{"formula": "Pt3Pb2Te2", "sg": "R-3m", "xc": "DFT (r2SCAN)", "net magnetic moment μ [μ_B/atom]": 0.00}
{"formula": "hexagonal HfBe2", "sg": "P6/mmm", "case": "(10-11) face", "xc": "DFT-PBEsol", "electron work function [eV]": 3.95}
{"formula": "Hf5Sn3", "sg": "P63/mcm", "xc": "DFT (r2SCAN)", "formation energy from the elements [eV per atom]": -0.43}
{"formula": "La3NiCl3", "sg": "Pm-3m", "xc": "r2SCAN+rVV10", "formation energy from the elements [eV per atom]": -1.72}
{"formula": "ZnMnSnO4", "sg": "P4122", "xc": "r2SCAN+U", "mean free path at which the normalized cumulative κph reaches 0.5 at 300 K in r²SCAN+U BTE calculations [nm]": 111.4, "four-phonon contribution to the total scattering rate of heat-carrying phonons at 300 K (BTE, r2SCAN+U) [%]": 6.8}
{"formula": "Mg2CdZnS4", "sg": "Pmn21", "case": "temperature: 300", "xc": "r2SCAN+rVV10", "max. principal κL (300 K, BTE, r2SCAN) [W m-1 K-1]": 9.31, "isotope-pure κph at T = 300 K, averaged over directions (BTE, r2SCAN) [W m-1 K-1]": 7.94, "proportion of heat-carrying phonon scattering due to four-phonon interactions in an r2SCAN BTE calculation at 300 K [%]": 10.4, "phonon mean free path at 50% cumulative lattice thermal conductivity at 300 K (BTE, r2SCAN) [nm]": 152.7, "κ_lat along the a axis at 300 K from the phonon Boltzmann equation in r2SCAN [W m-1 K-1]": 9.31, "κL along b at 300 K (r2SCAN, phonon BTE) [W m-1 K-1]": 6.10}
{"formula": "monoclinic Ni2Mn3O8", "sg": "C2/m", "xc": "r2SCAN+DMFT at 600 K with no U on the anions, paramagnetic, at long wavelengths", "long-wavelength refractive index from DMFT": 2.458}
{"formula": "orthorhombic Ca2ZnTe2S", "sg": "Cmc21", "case": "temperature: 300, mass of: Te, mass: 57.4", "xc": "Boltzmann equation in r2SCAN, with Te's mass set to 57.4", "directionally averaged κL at 300 K from the r2SCAN phonon BTE with one element's mass altered [W m-1 K-1]": 2.91, "largest eigenvalue of κ_lat (r2SCAN, phonon BTE, T = 300 K, one element's mass altered) [W m-1 K-1]": 3.70, "r2SCAN BTE phonon thermal conductivity κph in the direction of poorest heat conduction at 300 K, with one element assigned a different mass [W m-1 K-1]": 2.43, "κL,max/κL,min at 300 K (r²SCAN, BTE, mass of one element modified)": 1.52, "κ_lat (avg., isotopically pure, 300 K, r2SCAN-BTE, mass of one element modified) [W m-1 K-1]": 2.93, "r²SCAN BTE mode-averaged phonon linewidth normalized by frequency at 300 K with mass substitution on one element [%]": 2.58}
{"formula": "orthorhombic Pb2MgO5", "sg": "Cmcm", "xc": "DFT (r2SCAN)", "K0 [GPa]": 117}
{"formula": "CuAuS", "sg": "Cmcm", "xc": "DFT (r2SCAN)", "K0 [GPa]": 69}
{"formula": "full-Heusler Co2FeSn", "xc": "DFT (r2SCAN)", "K0 [GPa]": 182}
{"formula": "MgNi4O8", "sg": "R-3m", "xc": "r2SCAN+U", "spin-spiral stabilization energy relative to the most stable collinear configuration [meV per magnetic atom]": 0.4}
{"formula": "antiperovskite Er3TlC", "xc": "DFT (r2SCAN)", "phonon mean free path at 50% cumulative lattice thermal conductivity at 300 K (BTE, r2SCAN) [nm]": 10.1, "proportion of heat-carrying phonon scattering due to four-phonon interactions in an r2SCAN BTE calculation at 300 K [%]": 11.3}
{"formula": "rhombohedral Sc4SiTe3", "sg": "R-3m", "xc": "DFT (r2SCAN)", "300 K resistivity of 8-nm-wide square nanowires calculated with the r²SCAN functional [micro-ohm cm]": 72.8}
{"formula": "orthorhombic GaGeBr", "sg": "Cmcm", "case": "(010) face", "xc": "DFT (r2SCAN)", "E_surf [J/m^2]": 0.03}
{"formula": "orthorhombic CsCuZrSe3", "sg": "Cmcm", "xc": "DFT (r2SCAN)", "mean atomic volume [Å³/atom]": 27.1, "experiment": "volume = 26.32 Å³/atom (153 K, diffraction)"}
{"formula": "monoclinic indium(III) selenide", "sg": "Cc", "xc": "r2SCAN+rVV10", "net magnetic moment μ [μ_B/atom]": 0.00}
{"formula": "orthorhombic Sc3HfSi8", "sg": "Pmm2", "case": "(101) face", "xc": "DFT (r2SCAN)", "E_surf [J/m^2]": 1.50}
{"formula": "orthorhombic Ac3AlSe6", "sg": "Cmc21", "xc": "r2SCAN+rVV10", "density [g/cm^3]": 6.17, "energy above the convex hull of competing phases [meV per atom]": 27, "atomisation energy per atom [eV per atom]": 5.18}
{"formula": "monoclinic Pb6S5", "sg": "C2/m", "xc": "optB86b-vdW", "mean atomic volume [Å³/atom]": 27.5}
{"formula": "trigonal LaGaTeO6", "sg": "P312", "xc": "DFT (r2SCAN)", "high-frequency dielectric constant": 3.66, "lowest zone-center optical phonon frequency [cm^-1]": 120, "maximum zone-center phonon frequency with LO-TO splitting [cm^-1]": 739, "lowest polar transverse optical phonon frequency ωTO [cm^-1]": 120, "static birefringence": 0.202}
{"formula": "monoclinic LuWO4", "sg": "P2/c", "xc": "r2SCAN+U with independent particles and r2SCAN+U's gap", "IPA optical dielectric constant": 5.03, "α at λ = 589 nm [per μm]": 1.44}
{"formula": "CdSe", "sg": "P3221", "xc": "vdW-DF-cx", "net magnetic moment μ [μ_B/atom]": 0.00}
{"formula": "monoclinic Ca5ZnO6", "sg": "C2/m", "xc": "r2SCANh", "theoretical Eg (direct) [eV]": 5.08, "density [g/cm^3]": 3.85, "energy above the convex hull of competing phases [meV per atom]": 60}
{"formula": "hexagonal Tm6CoTe2", "sg": "P-62m", "xc": "Meep, on r2SCAN", "extinction ratio of the wire-grid polariser at a wavelength of 365 nm [dB]": 23.8, "transmittance of the wire-grid polariser at a wavelength of 365 nm [%]": 65}
{"formula": "monoclinic CaLaMgTaO6", "sg": "Pc", "xc": "DFT (r2SCAN)", "formation energy from the elements [eV per atom]": -3.42}
{"formula": "hexagonal TmGaO3", "sg": "P63cm", "xc": "DFT (r2SCAN)", "modulus of rigidity [GPa]": 87, "Young's modulus [GPa]": 227}
{"formula": "AgZnGaS3", "sg": "P21", "xc": "r2SCAN+rVV10", "modulus of rigidity [GPa]": 25, "Young's modulus [GPa]": 67}
{"formula": "orthorhombic copper zinc silicon sulfide", "sg": "Pmn21", "case": "gap: HSE06, wavelength: 1550, thickness: 500", "xc": "r2SCAN+rVV10 with independent particles and HSE06's gap", "spread in the absorption edge across light polarizations [eV]": 0.24, "α at λ = 1550 nm [per μm]": 0.00, "maximum theoretical power conversion efficiency (PCE) of a solar absorber layer 500 nm thick [%]": 5.2, "IPA optical dielectric constant": 6.27}
{"formula": "monoclinic FeNbTe3", "sg": "P21/m", "xc": "r2SCAN+rVV10", "net magnetic moment μ [μ_B/atom]": 0.00}
{"formula": "hexagonal Zn2InGaO5", "sg": "P63/mmc", "xc": "r2SCAN's bands fitted to HSE06's (with spin-orbit coupling)", "Eg used (HSE06+SOC) [eV]": 3.05}
{"formula": "wurtsalt ZnZrN2", "xc": "Boltzmann equation in r2SCAN", "off-diagonal share of the lattice thermal conductivity at 300 K from r2SCAN Boltzmann transport [%]": 3.00, "lattice thermal conductivity anisotropy ratio κ_max/κ_min at 300 K (BTE, r2SCAN)": 1.11, "smallest principal value of the lattice thermal conductivity tensor at 300 K from the Boltzmann transport equation with r²SCAN [W m-1 K-1]": 7.46, "average relative linewidth ⟨Γ/ω⟩ at 300 K from the r2SCAN phonon Boltzmann equation [%]": 3.40, "avg. lattice thermal conductivity (LTC) at 300 K with the r2SCAN meta-GGA [W m-1 K-1]": 8.02}